First-principles data

| Compound | Space group | Theory | ΔHf [eV/atom] | measured |
|---|---|---|---|---|
| Sr2GeSi2 | #12 | r2SCAN | -0.45 | - |
| Sr12MgZn6 | Im-3 | r2SCAN | -0.12 | - |
| fluorite-type plutonium(II) hydride | - | r2SCAN | -0.64 | formation enthalpy = -31.7 kcal/mol (298 K) |
| LiFe6Ge6 | P6/mmm | r2SCAN | -0.10 | - |
| VAgTe4 | #12 | r2SCAN+rVV10 | -0.21 | - |
| Sn5IrBa | #123 | r2SCAN | -0.30 | - |
| CuRbBr2F | #11 | r2SCAN+rVV10 | -1.47 | - |
| CaYPd4In2 | P-6m2 | r2SCAN | -0.80 | - |
| C14H10 | P21 | r2SCAN+rVV10 | 0.00 | formation enthalpy = 110.1 kJ/mol (298.15 K, combustion calorimetry) |
| ZnIr5Sc6 | #71 | r2SCAN | -1.01 | - |
| UCe2Ca3As6 | #12 | r2SCAN+rVV10 | -1.45 | - |
| LaPdGeP | P4/nmm | r2SCAN | -1.07 | - |
| HfTi3As4 | P3m1 | r2SCAN | -1.08 | - |
| Nb2CoLaN4 | #63 | r2SCAN | -1.10 | - |
| V3PtN | Pmmm | r2SCAN | -0.85 | - |
| Li3BO3 | P21/c | r2SCAN | -2.42 | - |
| IrRh9Fe2 | #123 | r2SCAN | -0.07 | - |
| La8As3PTe4 | #166 | r2SCAN+rVV10 | -1.91 | - |
| LiK2OCl | #123 | r2SCAN | -1.77 | - |
| MgBiO2F | #11 | r2SCAN | -2.35 | - |
| Al6Mn6Y | #44 | r2SCAN | -0.31 | - |
| MoU3Na4N8 | #166 | r2SCAN | -1.03 | - |
| WTa2Si2 | #127 | r2SCAN | -0.45 | - |
| RhV6As | #200 | r2SCAN | -0.39 | - |